According to r2SCAN, RbCaRu$_2$O$_8$ [P-3m1] has a volume of 20 Å³ per atom.

At the r2SCAN level, Sr$_2$ScPd$_4$Ge$_3$ [P-4m2] shows a volume of 20 Å³ per atom.

At the r2SCAN level, Y$_4$Ru$_3$Au [P4/mmm] shows a volume of 20 Å³ per atom.

At the r2SCAN level, CaMn2B6 [Immm] shows a volume of 9 Å³ per atom.

According to r2SCAN, La2Pd9Au [P4/mmm] has a volume of 18 Å³ per atom.

According to r2SCAN, NaSi$_2$BO$_6$ [C2/c] has a volume of 11 Å³ per atom.

At the r2SCAN+rVV10 level, BiNi$_2$Te$_3$ [P-3m1] shows a volume of 23 Å³ per atom.

At the r2SCAN level, TiMoSb$_4$ [Cm] shows a volume of 22 Å³ per atom.

According to r2SCAN+rVV10, C$_{17}$H$_{16}$O$_4$S$_2$ [C2/c] has a volume of 10 Å³ per atom.

At the r2SCAN+rVV10 level, Ba$_4$SnI$_4$ [C2/m] shows a volume of 49 Å³ per atom.

According to r2SCAN, Ca$_5$MgZn [P4/mmm] has a volume of 35 Å³ per atom.

At the r2SCAN level, V$_5$Si [Cmmm] shows a volume of 13 Å³ per atom.

According to r2SCAN, Y$_3$Ir$_2$PtIn$_2$Sn [Amm2] has a volume of 21 Å³ per atom.

According to r2SCAN, Ti$_4$SiAsN$_2$ [P-6m2] has a volume of 13 Å³ per atom.

According to r2SCAN, BaPd5Si3 [Cmcm] has a volume of 18 Å³ per atom.

According to r2SCAN+rVV10, NbTe$_4$I [P2$_1$/c] has a volume of 33 Å³ per atom.

According to r2SCAN, Ti$_6$AuZn [Pm-3] has a volume of 16 Å³ per atom.

At the r2SCAN level, Li5AmO6 [C2/m] shows a volume of 9 Å³ per atom.

At the r2SCAN level, Sr2ScS3 [P-3m1] shows a volume of 24 Å³ per atom.

According to r2SCAN, SrNiZn$_2$ [R3m] has a volume of 21 Å³ per atom.

According to r2SCAN, ScCoZn [P-62m] has a volume of 15 Å³ per atom.

According to r2SCAN+rVV10, TlAgBaCl6 [P312] has a volume of 30 Å³ per atom.

At the r2SCAN+rVV10 level, K$_2$Na(CO$_3$)(HCO$_3$)·2H$_2$O [Pnma] shows a volume of 11 Å³ per atom.

At the r2SCAN level, Ca$_2$PdCuSb$_2$ [P-6m2] shows a volume of 24 Å³ per atom.

According to r2SCAN, Ba$_2$Ni$_3$Ga$_5$ [Ibam] has a volume of 20 Å³ per atom.

At the r2SCAN level, Ba$_2$CdPuO$_6$ [P2$_1$/c] shows a volume of 16 Å³ per atom.

At the r2SCAN level, Sr$_3$PrRhO$_6$ [R-3c] shows a volume of 15 Å³ per atom.

At the r2SCAN level, IrAu$_3$Zn$_4$ [P4/mmm] shows a volume of 15 Å³ per atom.

According to r2SCAN, Au$_2$ZnBi [P2$_1$/m] has a volume of 20 Å³ per atom.

According to r2SCAN+U, Ca$_4$Mg$_3$FeSi$_8$O$_{24}$ [P1] has a volume of 11 Å³ per atom.

According to r2SCAN+rVV10, C$_5$H$_{12}$N$_2$O$_3$ [P2/c] has a volume of 8 Å³ per atom. As measured, it has a volume of 8.53 Å³/atom (100 K, diffraction).

At the r2SCAN level, Ta2FePdSn2 [I-42d] shows a volume of 19 Å³ per atom.